Computed values

orthorhombic Ir2 Rh1 (#71), (001) slab, 16.2 Å thick layer
functional: optB86b-vdW
remark: doubtful: it includes the strain energy of another functional's geometry
surface energy σ: 3.56 J m-2

triclinic In2 S1 Se3 Zn1 (#1), Br$_{Se}$ (site 2 of 3), 1 in every 15 substituted
functional: DFT (LDA)
remark: doubtful: it includes the strain energy of another functional's geometry
substitution energy E$_{sub}$: 0.40 eV

tetragonal Al2 Ni5 Pt1 (#139)
functional: EAM (force field)
volume per atom: 12.4 Å³ per atom

tetragonal Cu1 Ta5 W4 (#123), (101) slab, 12.6 Å thick layer
functional: PET-OMAD-S (machine-learned potential)
surface energy σ: 3.36 J m-2

hexagonal B2 Ga1 In1 Nb4 (#187)
functional: r²SCAN+SOC
mean density of states in a window of roughly ±0.4 eV centred on E$_{F}$: 0.310 states/eV per atom

orthorhombic Ag1 Au2 (#62)
functional: DFT-PBEsol
formation energy from the elements: -0.05 eV atom⁻¹

AuAg3 (C2/m), (010) surface, 5.7 Å film
functional: PET-OMat-S (machine-learned potential)
surface energy σ: 0.86 J m-2

AcFBrI, sheet
functional: HISS
remark: doubtful
ionisation energy: 7.73 eV

orthorhombic C2 U1 W1 (#62), (001) slab, 16.5 Å thick layer
functional: SG4
remark: doubtful: it includes the strain energy of another functional's geometry
surface energy σ: 3.50 J m-2

orthorhombic Ag3 In1 (#59)
functional: DFT-PBEsol
volume per atom: 17.7 Å³ per atom
experiment: Ag3 In1 (Pm-3m): volume = 17.79 Å³/atom (diffraction)

tetragonal C1 In5 P4 (#87)
functional: DFT-PBEsol
R(589 nm): 48.23 %
real refractive index (589 nm): 4.780
optical constant k at λ = 589 nm: 1.877
real refractive index (193 nm): 1.408
optical constant k at λ = 193 nm: 2.213

monoclinic Cd3 Hg1 Te6 Zn2 (#6)
functional: DFT (r2SCAN)
lattice parameter a: 7.855 Å
lattice constant b: 4.522 Å
cell parameter along the c axis: 11.12 Å

YAlO3 (Pnma), Pb substituting for Al, 1 in 8
functional: hybrid DFT (HSE06)
calculated maximum bandgap in the neighbourhood of the Fermi energy: 2.851 eV
calculated highest occupied to lowest unoccupied eigenvalue gap: 1.287 eV
total magnetic moment per cell: 1 μB
highest spin magnetic moment among all atomic sites: 0.331 μB

Mo2Ir5Pt (Amm2), neutral Pt-on-Ir antisite (site 3 of 3), 32-atom cell, from the pure elements
functional: DFT-PBEsol
defect formation energy: 0.21 eV

tetragonal Mo1 Rh3 Zn2 (#123), (101) slab, 8.2 Å thick layer
functional: hybrid DFT (HSE06)
mean density of states in a window of roughly ±0.2 eV centred on E$_{F}$: 0.482 states/eV per atom

tetragonal Ag2 Be1 S4 Sn1 (#121), (100) slab, 7.9 Å thick layer
functional: DFT (r2SCAN)
ionisation energy: 5.48 eV

Ti4InSbN2 (P-6m2)
functional: MACE-MPA-0 (machine-learned potential)
formation energy from the elements: -1.11 eV atom⁻¹

tetragonal Ag1 Pt9 Ta2 (#123), neutral V$_{Pt}$ (site 3 of 4), relative to the pure elements, supercell of 24 atoms
functional: hybrid DFT (HSE06)
remark: doubtful: it includes the strain energy of another functional's geometry
defect formation energy: 2.22 eV

tetragonal Hf3 Mo8 Ti1 (#115)
functional: DFT (r2SCAN)
volume per atom: 17.7 Å³ per atom

Ba4PdAu (C2/c), (001) surface, 9.5 Å film
functional: HISS
work function: 2.35 eV

cubic Al1 Se8 W4 (#216), Br$_{Se}$ (4-fold site), 1 in every 16 substituted
functional: HISS
remark: doubtful: the cells may differ in a second way, such as a distortion that only some of them made, so their differences needn't come from the stated change
mean density of states in a window of roughly ±0.4 eV centred on E$_{F}$: 0.233 states/eV per atom

triclinic O7 Ta1 Y3 (#2), N$_{O}$ (site 1 of 7), 1 in every 28 substituted
functional: hybrid DFT (HSE06)
calculated maximum bandgap in the neighbourhood of the Fermi energy: 2.602 eV
calculated highest occupied to lowest unoccupied eigenvalue gap: 2.602 eV
total magnetic moment per cell: 1 μB
highest spin magnetic moment among all atomic sites: 0.705 μB

orthorhombic Al8 Co1 Cu4 Rh3 (#44)
functional: hybrid DFT (HSE06)
remark: doubtful: it includes the strain energy of another functional's geometry
enthalpy of mixing ΔH$_{mix}$ from the Cmme end members RhCuAl$_{2}$ and CoCuAl$_{2}$: 4.182 meV atom⁻¹

monoclinic Hf6 O1 (#12), P$_{O}$, 1 in every 4 substituted
functional: DFT-PBEsol
substitution energy E$_{sub}$: 4.32 eV